Computed values

Task: estimate the PET-MAD-S 1.6 (machine-learned potential) result for ordered Hg0.8Cd0.2S [R3m] (remark: without LO-TO splitting).
Answer: highest phonon wavenumber at q = 0 (without LO–TO splitting) 281 cm⁻¹

Task: estimate the HSE06 result for Al2GaN3 [I4/mmm] (-0.8% biaxial strain parallel to (001)).
Answer: computed energy band gap 4.00 eV
When Al2GaN3 (alloy, P63mc) is measured, the band gap is 4.87 eV (film, optical transmittance and reflectance).